crystal  symmetry  case  theory  remark  result  experiment
Sr2SnO3Se  Ama2  -  DFT (r2SCAN)  -  formation energy -2.2 eV/atom  -
AlB2P3  P3m1, No. 156  -  hybrid DFT (HSE06)  -  calculated band gap 0.8 eV  -
CaAl4O7 (CA2)  C2/c, No. 15  -  PBE0  -  volume 12 Å³/atom  volume = 12.32 Å³/atom (diffraction)
In3AgAs2Se2  P-4m2, No. 115  -  PET-OMAD-S (machine-learned potential)  -  lowest optical phonon at the zone centre (negative if imaginary) 37.13 cm⁻¹; mean lattice thermal conductivity at 300 K 2.784 W/(m K); lattice thermal conductivity across the c axis at 300 K 3.112 W/(m K); lattice thermal conductivity along the c axis at 300 K 2.129 W/(m K); mean lattice thermal conductivity at 300 K with a single isotope of each element 2.793 W/(m K)  -
Cu2AgZn3  P4/mmm, No. 123  -  DFT (r2SCAN)  -  density of states within about 0.2 eV of the Fermi level 0.237 states/eV per atom; Drude plasma energy (mean over directions) 9.224 eV; Drude plasma energy (in the basal plane) 9.374 eV; resistivity times mean free path, ρλ (mean over directions) 7.855 10⁻¹⁶ Ω m²; resistivity times mean free path, ρλ (in the basal plane) 7.406 10⁻¹⁶ Ω m²; resistivity times mean free path, ρλ (along c) 8.939 10⁻¹⁶ Ω m²  -
Bi2Te3 (bismuth(III) telluride)  P21/m, No. 11  -  DFT (r2SCAN)  -  lowest optical phonon at the zone centre (negative if imaginary) 34.38 cm⁻¹  -
AlBNP  P3m1  -0.75% biaxial strain in the (0001) plane  hybrid DFT (HSE06)  -  calculated band gap 2.0 eV  -
ScBa2O3F  P4/nmm, No. 129  -  AM05  doubtful: it includes the strain energy of another functional's geometry  formation energy -3.4 eV/atom  -
AlB2P2As  I-4m2  +1% biaxial strain in the (001) plane  DFT (r2SCAN)  -  strain normal to the (001) plane -0.555 %  -
YLaRbKTe4  P2/m, No. 10  -0.8% (001) biaxial strain  DFT (PBEsol)  -  energy relative to the unstrained cell 0.795 meV/atom; mean in-plane stress, positive in tension -0.433 GPa  -
Al2O3 (aluminium oxide)  P63/mmc, No. 194  under 8 GPa pressure  DD-r2SCANH  -  calculated band gap 8.4 eV  Al2O3 (phase not stated) at ambient pressure: band gap = 8.8 eV
SnHf2  Cmmm, No. 65  -  DFT (LDA)  doubtful: it includes the strain energy of another functional's geometry  formation energy -0.4 eV/atom  -
Na2ZrF6 (disodium hexafluorozirconate)  P-31m, No. 162  -  HSE12  -  calculated band gap 10.0 eV  -
CuAl2-type CuIn2  -  [001], [100] shear strain component = +3%  MACE-MPA-0 (machine-learned potential)  -  lowest optical phonon at the zone centre (negative if imaginary) 60.72 cm⁻¹  -
ZnTeO4  P2/c  on the lattice of ZnWO4  hybrid DFT (HSE06)  -  lowest optical phonon at the zone centre (negative if imaginary) 119.9 cm⁻¹  -
MgCaS2  P4/mmm, No. 123  -  DFT (LDA)  -  electron effective mass 0.33 m_e  -
LaHfNbO6  P-31c  +0.5% biaxial strain in the (0001) plane  HSE12+SOC  -  calculated band gap 5.8 eV  -
Nb2AlC2  Immm, No. 71  -  MACE-MPA-0 (machine-learned potential)  without LO-TO splitting  highest zone-center phonon 558 cm-1  -
RhSrO6I  P312, No. 149  -  SevenNet-l3i5 (machine-learned potential)  -  bulk modulus 90 GPa  -
TiHfBS  R3m, No. 160  -  DFT (r2SCAN)  -  calculated band gap 0.0 eV  -
SrBaSi  P42/mmc  -  DFT (LDA)  without LO-TO splitting  highest zone-center phonon 217 cm-1  -
Sc6In2CN  Fm-3m  -  PET-OMAD-S (machine-learned potential)  -  volume 18 Å³/atom  -
Ti2CSn  R-3m, No. 166  -  DFT (r2SCAN)  -  resistivity from phonons at 300 K (in the basal plane) 16.64 μΩ cm; resistivity from phonons at 300 K (along c) 36.78 μΩ cm; electron-phonon coupling constant λ 0.373; electrons' mean free path at 300 K 6.302 nm  -
BaAs2B2O7  R32, No. 155  -  DFT (r2SCAN)  doubtful  lattice thermal conductivity along the c axis at 300 K 0.879 W/(m K)  -